With DFT-HSE06, we obtain for manganese fluorotitanate (MnTiF6) (P-1) ((010) in-plane biaxial strain of -2%) a magnetic moment per atom of 0.0 μ_B/atom.
With r2SCAN+D3(BJ), we obtain for CN6O (Pnma) (external pressure of 2 GPa) a unit-cell edge length a of 5.217 angstrom, a b lattice parameter of 5.289 angstrom, a c of 13.37 angstrom, a D_calc of 2.017 g/cm^3, a mean NN distance of 1.179 angstrom and a shortest center-to-vertex distance in the O coordination polyhedron of 1.216 angstrom. In the lab, CN6O (Pnma) shows a = 5.431, b = 5.797, c = 13.8 Å (150 K, diffraction, on the paper's own axes).
Calculations on InSnBi (Pnma) ((010) in-plane biaxial strain of +1%) with AM05 yield a calculated bandgap energy of 0.0 eV.
With mTASK, we obtain for NaSr2Fe2N3 (C2/c) (uniaxial strain ε = -4.5% along [100]) a magnetic moment per atom of 0.0 μ_B/atom.
With DFT-r2SCAN, we obtain for SiTe2 (Pa-3) (+0.8% uniaxial strain along [111]) a unit-cell edge length a of 6.803 angstrom, a D_calc of 5.976 g/cm^3, a mean NN distance of 2.788 angstrom, a shortest center-to-vertex distance in the Te coordination polyhedron of 2.783 angstrom, a largest Te–ligand distance in the first coordination shell of 3.382 angstrom and a mean transverse strain ε_trans of -0.223 %. Experimentally, unstrained SiTe2 (phase not stated) has a density of 4.39 g/cm³.
With DFT (LDA), we obtain for palladium (Pd) (remark: doubtful) a mean density of states in a window of roughly ±0.2 eV centred on EF of 2.131 states/eV per atom.
With DFT (LDA), we obtain for elemental tantalum (Ta) (Im-3m) a mean density of states in a window of roughly ±0.2 eV centred on EF of 1.305 states/eV per atom and an average vF of 6.244 10⁵ m/s.
Calculations on Zn2Sb2O7 (C2/m) (uniaxial strain ε = -1.2% along [001]) with DFT-PBEsol yield an orientationally averaged effective hole mass (harmonic average) of 2.578 m₀, a strain-induced change in total energy of 0.276 meV/atom and a uniaxial stress σ (positive in tension) of -0.384 GPa.
With MS2, we obtain for HfTa2VO8 (C222) (at 12 GPa) a magnetic moment per atom of 0.2 μ_B/atom.
With DFT-HSE06, we obtain for V2Au (C2/m) ((100) in-plane biaxial strain of +1%) a calculated bandgap energy of 0.0 eV.
Calculations on C8H9FN2O3 (P-1) with HSE06+D3 yield a calculated bandgap energy of 4.2 eV.
With HSEsol, we obtain for Pb2TiSnO6 (Fm-3m) a calculated bandgap energy of 3.7 eV.